Calculated properties

1. Tl₃RuF₆ (space group No. 225): SevenNet-l3i5 (machine-learned potential) second-order elastic constant C11 68.96 GPa, second-order elastic constant C12 8.02 GPa, second-order elastic constant C44 -22.36 GPa
2. 2H-AgInO2 (space group P63/mmc), -1% biaxial strain in the (0001) plane: r2SCAN meta-GGA calculated band-gap energy 0.63 eV [lab value: unstrained AgInO2 (R-3m): optical gap = 1.9 eV (optical onset)]
3. Mg₂HgZnSe₄ (space group No. 99): r2SCAN meta-GGA (remark: without LO-TO splitting) highest phonon wavenumber at q = 0 (without LO–TO splitting) 265 cm⁻¹
4. WReSnSe₆ (space group No. 8), +2% (001) biaxial strain: PBE+D3(BJ) first-shell W bond distance (max.) 2.632 angstrom, strain along the (001) plane normal -0.988 %
5. Ba₂SnTiO₆ (space group No. 25): r2SCAN meta-GGA V/N 13.6 Å³/atom
6. ordered Ge₀.₂₅Sn₀.₇₅O (space group No. 99), cell parameters taken from CdSn₃O₄: rVV10 electron effective mass m* 0.30 m_e
7. ordered Sn₀.₂₅Si₀.₇₅ (space group No. 63): GFN1-xTB (tight binding) B0 80 GPa
8. LiAgF₄ (space group No. 14), +1.5% [100] uniaxial strain: PBE0@PBE calculated band-gap energy 4.52 eV
9. TaNbO₅ (space group No. 6): DFT (PBE) a 3.866 angstrom, b-axis lattice constant 3.882 angstrom, unit cell dimension c 6.841 angstrom, calculated density 5.952 g/cm^3, mean nearest-neighbor separation 1.935 angstrom, angle β between the conventional lattice vectors a and c 105.9 degrees
10. YSc2AlN4 (space group Cm): DFT (PBE) (remark: doubtful: the gap is so narrow that the bands may be inverted) electron effective mass m* 0.26 m_e
11. V₂ReOsO₈ (space group No. 11): PBE+U a 5.787 angstrom, b-axis lattice constant 6.621 angstrom, unit cell dimension c 7.406 angstrom, angle β between the conventional lattice vectors a and c 112.9 degrees
12. ordered Ta₀.₂₅Nb₀.₇₅N (space group No. 25), -3% (001) biaxial strain: DFT (PBE) a 2.890 angstrom, b-axis lattice constant 5.413 angstrom, unit cell dimension c 5.264 angstrom, calculated density 10.40 g/cm^3, mean nearest-neighbor separation 2.172 angstrom, shortest Nb–neighbor distance in the first coordination shell 2.170 angstrom
13. ordered InSe₀.₅S₀.₅ (space group No. 187), P6̄m2 site ordering, fraction of unlike pairs = 0%: PBE+D3 (remark: doubtful: it includes the strain energy of another functional's geometry) relative energy vs. the P6̄m2 ordering with 33% heteroatomic pairs -0.181 meV per atom
14. Mn₂AgTe₄ (space group No. 227): DFT (PBE) electronic DOS in a window of about ±0.4 eV centered on the Fermi energy 0.538 states/eV per atom, spin polarization near the Fermi level 22.40 %, highest spin magnetic moment among all atomic sites 3.660 Bohr magnetons
15. SnOS (space group No. 198): r2SCAN+rVV10 electron effective mass m* 0.09 m_e
16. TlAlF₄ (space group No. 140), -0.75% (110) biaxial strain: PW91 electron effective mass m* 0.53 m_e